We ran PET-OMAD-S (machine-learned potential) on a (010)-oriented orthorhombic In₅Rh₂Ba surface in Immm (thickness t = 11.7 Å) and found that its surface energy is 0.90 J/m².
We ran r2SCAN+SOC on hexagonal Pd₃Np in P6₃/mmc and found that its net magnetic moment is 0.80 μB per atom.
When a bromine-for-oxygen substitution in corundum-type vanadium sesquioxide in R3̄c (substituted fraction x = 1/24) is calculated with PBEsol (remark: doubtful), the density of states within about 0.4 eV of the Fermi level is 0.635 states/eV per atom, the spin polarisation near the Fermi level is 16.89 %, the net spin moment of the cell is 10.7 μB and the largest spin moment on one atom is 1.143 μB.
When monoclinic VMo₃S₄Te₄ in Pm is calculated with r2SCAN+D3(BJ), the density of states within about 0.4 eV of the Fermi level is 0.327 states/eV per atom.
We ran EAM (force field) on Ti5Cu in Cmmm and found that its shear modulus (Hill average) is 35.21 GPa, its Young's modulus (Hill average) is 94.76 GPa, its Poisson's ratio (Hill average) is 0.346, its longitudinal speed of sound in a polycrystal is 5.481 km/s, its transverse speed of sound in a polycrystal is 2.662 km/s and its elastic Debye temperature is 347.2 K.
When a (110)-oriented tetragonal Ni₅Ti₃ surface in P4/mmm (thickness t = 8.7 Å) is calculated with HSE06 (remark: doubtful: it includes the strain energy of another functional's geometry), the surface energy is 1.99 J/m².
We ran MACE-MPA-0+D3(BJ) (machine-learned potential) on perovskite gadolinium chromite (remark: not the ground state) and found that its volume is 11.4 Å³ per atom. In the lab, it shows a volume of 11.13 Å³/atom (diffraction).
When a (010)-oriented monoclinic CdAg₂SiSSe₃ surface in Cm (thickness t = 12.2 Å) is calculated with PET-OMat-S (machine-learned potential), the surface energy is 0.30 J/m².
We ran AM05 on neutral antisite silver on the hafnium sublattice in tetragonal AgPt₆Hf in P4/mmm (32-atom cell, chemical potentials of the pure elements) (remark: doubtful: it includes the strain energy of another functional's geometry) and found that its formation energy is 5.01 eV.
When Pd2AuSn4 in C2/m is calculated with vdW-DF-cx, the density of states within about 0.2 eV of the Fermi level is 0.366 states/eV per atom.
When orthorhombic AgFrS in Cmcm is calculated with PBEsol, the elastic Debye temperature is 99.49 K.
We ran WC on a neutral native strontium interstitial in tetragonal PdYCa₂Sr in P4/mmm (supercell size: 30 atoms) and found that its density of states within about 0.4 eV of the Fermi level is 1.034 states/eV per atom.
We ran PET-OMAD-S (machine-learned potential) on hexagonal AuCaAs in P6₃mc (remark: without LO-TO splitting) and found that its highest zone-center phonon frequency is 221 cm⁻¹.
We ran HSE03 on a tungsten-for-niobium substitution (site 1 of 2) in orthorhombic VNb₂Ti₃N₆ in Pmm2 (substituted fraction x = 1/8) and found that its net spin moment of the cell is 6.558 μB and its largest spin moment on one atom is 1.826 μB.
We ran HISS on a (110)-oriented tetragonal Ni₄HfMg₃ surface in P4/mmm (thickness t = 8.7 Å) (remark: doubtful: it includes the strain energy of another functional's geometry) and found that its surface energy is 1.39 J/m².
When a zinc-for-titanium substitution in karrooite (magnesium dititanate) in Cmcm (substituted fraction x = 1/12) is calculated with r2SCAN, the net spin moment of the cell is 2 μB and the largest spin moment on one atom is 0.580 μB.